First-principles data

- ordered PtGe0.5Si0.5 (space group Pmn2_1): SCAN volume 15 Å³ per atom
- KSr2SbO (space group P4/mmm): TASK mean electron effective mass 0.25 electron masses
- W5Mo4 (space group I4/mmm), under biaxial strain of -2% in the (100) plane: EAM (force field) energy relative to the unstrained cell 21.47 meV/atom, mean in-plane stress, positive in tension -10.87 GPa
- Nb2MoRu4Cu (space group P4/mmm): MACE-MPA-0 (machine-learned potential) (remark: doubtful: it relaxed to a cell whose proportions differ from the given one's by over 8%) formation energy -0.1 eV per atom
- InB2P3 (space group P3m1): PBEsol density of states within about 0.2 eV of the Fermi level 0.233 states/eV per atom
- MgCu2SiSeTe3 (space group Cm): LDA hole mass (harmonic mean over directions) 0.240 m_e
- A15 Nb3Au, under biaxial strain of +0.5% in the (110) plane: vdW-DF3-opt2 volume 18 Å³ per atom [observed: unstrained Nb3Au (Pm-3n): volume 17.73 Å³/atom (diffraction)]
- Pb3HgSe3Te (space group R3m): optB88-vdW (remark: without LO-TO splitting) highest zone-center phonon frequency 133 cm⁻¹
- hexagonal perovskite Ba5Ta4O15, +0.8% axial strain in the [1-100] direction: PET-OMat-S (machine-learned potential) lowest optical phonon at the zone centre (negative if imaginary) 54.88 cm⁻¹
- AlGaSnI6 (space group R3), -0.5% axial strain in the [1-100] direction: vdW-DF-cx calculated smallest direct gap 2.131 eV
- Ru2N (space group R-3m), 8 GPa: r2SCAN density of states within about 0.2 eV of the Fermi level 1.013 states/eV per atom, mean Fermi velocity 4.506 10⁵ m/s
- YScIn2N4 (space group Cm): PBEsol lowest optical phonon at the zone centre (negative if imaginary) 115.4 cm⁻¹
- In2Al3N5 (space group R3m), -1% biaxial strain in the (0001) plane: PBEsol lowest optical phonon at the zone centre (negative if imaginary) 60.09 cm⁻¹
- K2MgCdAs2 (space group P-4m2): PBEsol mean electron effective mass 0.09 electron masses
- AgAlO2 (space group P6_3/mmc), under biaxial strain of +0.75% in the (11-20) plane: PBEsol lowest optical phonon at the zone centre (negative if imaginary) 55.61 cm⁻¹, mean electronic relative permittivity 6.038, long-wavelength refractive index (mean over directions) 2.457
- Ca4H6BrCl (space group C2/m), under biaxial strain of +0.75% in the (010) plane: HSE06 calculated band gap 2.6 eV
- ZrSnPt3Se10 (space group P3m1), 1.5 GPa: LDA density of states within about 0.4 eV of the Fermi level 0.219 states/eV per atom
- Na4CuNCl2 (space group Immm): PET-OMat-S (machine-learned potential) formation energy -1.0 eV per atom
- RbTaN2 (space group R-3m): r2SCAN hole mass (harmonic mean over directions) 0.357 m_e
- KRhSe2 (space group P-3m1): r2SCAN volume 23 Å³ per atom
- HfPtAl (space group P63/mmc): SevenNet-0 (machine-learned potential) (remark: without LO-TO splitting) highest zone-center phonon frequency 319 cm⁻¹
- A15 Ta3Au (space group Pm-3n): SCAN density of states within about 0.2 eV of the Fermi level 1.365 states/eV per atom
- GaAs (space group P4_2/mnm): PBEsol lowest optical phonon at the zone centre (negative if imaginary) 15.97 cm⁻¹, mean lattice thermal conductivity at 300 K 17.21 W/(m K), lattice thermal conductivity across the c axis at 300 K 14.90 W/(m K), lattice thermal conductivity along the c axis at 300 K 21.84 W/(m K), mean lattice thermal conductivity at 300 K with a single isotope of each element 17.45 W/(m K) [observed: GaAs (F-43m): thermal conductivity 46 W/(m K) (typical value), thermal conductivity 0.46 W/(cm K), or 46 W/(m K) (300 K)]
- ReNi8 (space group I4/mmm): LDA calculated band gap 0.0 eV